Simulation summary

tetragonal Re$_3$Pt$_{12}$Ni (space group No. 123) was studied in HSE06 (remark: doubtful), where its cell volume per atom equals 14.9 Å³/atom.

Within r2SCAN, rhombohedral Cd$_4$Be$_3$S$_6$Se (space group No. 160) is found to have a cell volume per atom of 20.9 Å³/atom.

Within PBEsol, Fe2CoNiB4 (space group Amm2) (-1% biaxial strain in the (010) plane) is found to have a cell volume per atom of 7.6 Å³/atom.

Within r2SCAN, tetragonal Gd$_2$Cu$_2$In (space group No. 127) is found to have a cell volume per atom of 21.6 Å³/atom.

Within r2SCAN, tetragonal Ru$_2$Ni$_2$Cu$_2$AlGa (space group No. 99) is found to have a cell volume per atom of 12.2 Å³/atom.

Within r2SCAN, Ta7Li6 (space group R-3m) is found to have a cell volume per atom of 16.1 Å³/atom.

Within PBEsol, WGe2 (space group P6222) is found to have a cell volume per atom of 15.0 Å³/atom.

Within PET-OMAD-S (machine-learned potential), monoclinic CuAg$_2$VS$_3$Se (space group No. 8) is found to have a cell volume per atom of 23.4 Å³/atom.

Within GFN1-xTB (tight binding), rhombohedral Ti$_3$MoC$_3$N (space group No. 160) is found to have a cell volume per atom of 9.9 Å³/atom.

trigonal InGaSTe (space group No. 156) was studied in r2SCAN+D3(BJ), where its cell volume per atom equals 28.4 Å³/atom.

Within MACE-MPA-0 (machine-learned potential), trigonal BaMnZnF$_6$ (space group No. 149) is found to have a cell volume per atom of 17.0 Å³/atom.

Cd2SnSe3S (space group Cm) (Cm order with 50% unlike pairs) was studied in PET-OMAD-S (machine-learned potential), where its cell volume per atom equals 26.9 Å³/atom.

Within PBEsol, tetragonal V$_4$FeSe$_4$ (space group No. 87) is found to have a cell volume per atom of 15.7 Å³/atom.

Within PET-OMat-S (machine-learned potential), monoclinic Zn$_4$Pd$_6$SnPb (space group No. 12) is found to have a cell volume per atom of 16.3 Å³/atom.

Sn2SeTe (space group Pmn21) (+1.6% uniaxial strain along [100]) was studied in rev-vdW-DF2, where its cell volume per atom equals 30.1 Å³/atom.

orthorhombic Au$_5$Co (space group No. 65) was studied in PBEsol, where its cell volume per atom equals 16.1 Å³/atom.

hexagonal MgBi$_2$N (space group No. 194) was studied in SevenNet-0 (machine-learned potential), where its cell volume per atom equals 21.5 Å³/atom.

trigonal Tl$_2$CuNiCl$_6$ (space group No. 164) was studied in r2SCAN, where its cell volume per atom equals 23.9 Å³/atom.

triclinic Cs$_2$CdPbO$_4$ (space group No. 2) was studied in r2SCAN, where its cell volume per atom equals 18.1 Å³/atom.

orthorhombic Y$_3$TaO$_7$ (space group No. 63) (-3% equibiaxial strain in (010)) was studied in PET-OMat-S (machine-learned potential), where its cell volume per atom equals 12.9 Å³/atom. Experiment gives unstrained Y3TaO7 (C2221) a volume of 13.17 Å³/atom (diffraction).

Within PBEsol, tetragonal NbRu$_2$Pt (space group No. 123) is found to have a cell volume per atom of 14.5 Å³/atom.

tetragonal ErCoC (space group No. 131) was studied in PBEsol, where its cell volume per atom equals 14.3 Å³/atom.

Within SevenNet-l3i5 (machine-learned potential), trigonal Y$_2$Pt$_4$PbGa (space group No. 164) is found to have a cell volume per atom of 20.4 Å³/atom.

trigonal Mn$_2$Fe$_3$Ga$_4$ (space group No. 164) (P = 12 GPa) was studied in PET-OMat-S (machine-learned potential), where its cell volume per atom equals 11.7 Å³/atom.